Computed values

## β-Ni2P2O7(110) surface, 14.9 Å thin film
DFT (r2SCAN) results
remark: not the ground state
maximum local spin moment: 1.734 μB

## trigonal Cs2LiMnH6 [P-3, #147]
DFT (PBEsol) results
maximum local spin moment: 2.051 μB

## tetragonal Y2CoAg(110) surface [P4/mmm, #123], 9.5 Å thin film
DFT (PBEsol) results
maximum local spin moment: 0.000 μB

## tetragonal Cs4RuO4(100) surface [I4/m, #87], 8.5 Å thin film
hybrid DFT (HSE06) results
remark: not the ground state
maximum local spin moment: 1.133 μB

## Rb11SrK4Zn8Ge8 [Cm]
hybrid DFT (HSE06) results
maximum local spin moment: 0.025 μB

## infinite-layer SrCuO2, Re(Sr), on 1 of 8 sublattice sites
DFT (LDA) results
remark: doubtful: differences from other cells or methods may come from unequal k-meshes, smearings or other settings
maximum local spin moment: 1.334 μB

## tetragonal Fr2NiO2 [I4/mmm, #139]
r2SCAN+rVV10 results
maximum local spin moment: 1.308 μB

## tetragonal perovskite SrHfO3, W(Hf), on 1 of 6 sublattice sites
DFT (r2SCAN) results
remark: doubtful
maximum local spin moment: 0.998 μB

## monoclinic La2NiGaO6 [C2/m, #12]
optPBE-vdW results
maximum local spin moment: 0.755 μB

## monoclinic CuGeO3(010) surface [P2_1/c, #14], 6.8 Å thin film
r2SCAN+D3(BJ) results
maximum local spin moment: 0.652 μB

## tetragonal Rb2RuCl4Br2 [I4/mmm, #139]
DFT (r2SCAN) results
maximum local spin moment: 1.434 μB

## Mn3WO6 [R3]
TASK results
maximum local spin moment: 4.581 μB
measured: ordered moment = 4.4 μB (Ni3TeO6-type, for Mn, 5 K, neutron powder diffraction)

## cubic Ra2LaOsO6(110) surface [Fm-3m, #225], 6.1 Å thin film
DFT (PBEsol) results
remark: not the ground state
maximum local spin moment: 1.231 μB

## CsScMnBr6 [P312], (11-20) surface, 13.6 Å film
optB88-vdW results
maximum local spin moment: 4.496 μB

## monoclinic VNbO4(001) surface [C2/m, #12], 18.7 Å thin film
DFT (r2SCAN) results
maximum local spin moment: 1.553 μB

## SrWO4 [C2/c], Ti substituting for Sr, 1 in 4
DFT (PBEsol) results
remark: doubtful
maximum local spin moment: 1.137 μB